DFT results

HSE06 hybrid DFT predicts that Sr₂Ni₂Pd₄Sn (#5) has a volume of 19.2 Å³ per atom.
GGA-PBEsol gives Ti₂Te (#12) a volume of 19.8 Å³ per atom.
GGA-PBEsol gives Fe₆Al₂B (#189) a volume of 10.9 Å³ per atom.
GGA-PBEsol gives TaNb₁₁ (#71) a volume of 17.5 Å³ per atom.
r2SCAN meta-GGA gives SnAs (#107) a volume of 25.0 Å³ per atom.
SevenNet-l3i5 (machine-learned potential) predicts that RbTlO (C2/m) has a volume of 27.2 Å³ per atom.
MACE-MPA-0 (machine-learned potential) gives Ti₂Co₃Pt₃ (#166) a volume of 13.7 Å³ per atom.
PET-MAD-S 1.6 (machine-learned potential) predicts that ordered Ba₀.₇₅Sr₀.₂₅TaIr (#107) has a volume of 28.1 Å³ per atom.
GGA-PBEsol predicts that Mn₃Si (#59) (remark: doubtful) has a volume of 10.9 Å³ per atom. Measurements on Mn3Si (Fm-3m) find a volume of 11.71 Å³/atom (diffraction).
PET-MAD-S 1.6 (machine-learned potential) predicts that HfTa₂Ge₂ (#127) has a volume of 17.1 Å³ per atom.
r2SCAN meta-GGA predicts that NaLuS₂ (#141) has a volume of 21.1 Å³ per atom. As measured, NaLuS2 (R-3m) has a volume of 21.49 Å³/atom (293 K, diffraction).
HSE06 hybrid DFT gives SrMg₂AsP (#65) a volume of 23.4 Å³ per atom.